1. orthorhombic Co3Ag (Imm2), [001]–[010] shear strain: +4.5%: EAM (force field) ΔE vs. the undeformed cell 0.701 meV atom⁻¹, shear stress component 0.391 GPa
2. CsCdClI2 (Pmmm), +1% biaxial strain in the (010) plane: DFT (PBE) a 4.532 Å, length of lattice vector b 5.244 Å, lattice constant c 8.341 Å, ρ 4.478 g cm⁻³, mean nearest-neighbour (NN) spacing 3.090 Å, shortest Cs nearest-neighbour distance 4.044 Å
3. trigonal Ag3Cu4Al3 (P3m1), ε_biax = +3% in the (0001) plane: EAM (force field) ΔE vs. the undeformed cell 14.26 meV atom⁻¹, average in-plane normal stress (+ tensile, − compressive) 4.687 GPa
4. TaMo3S8 (P-6m2): PBE+D3(BJ) density of states N(E) averaged over approximately EF ± 0.4 eV 0.174 states/eV per atom
5. hexagonal SrSi2 (strontium disilicide) (P6/mmm): PET-OMAD-S (machine-learned potential) average volume per atom 22.1 A^3/atom; vs measured: SrSi2 (P4332): volume 23.26 Å³/atom (diffraction)
6. trigonal Ga5Al3Se8 (P3m1): r2SCAN meta-GGA calculated E_gap 1.27 eV
7. monoclinic GaAl3PAs3 (Cm), uniaxially strained by +1.6% along [010], zero transverse strain: DFT (PBE) mean nearest-neighbour (NN) spacing 2.444 Å, shortest P nearest-neighbour distance 2.399 Å, largest P–ligand distance in the first coordination shell 2.437 Å
8. BiScSTe2, sheet, +2% biaxial strain in its plane: DFT (PBEsol) me* 0.14 m_e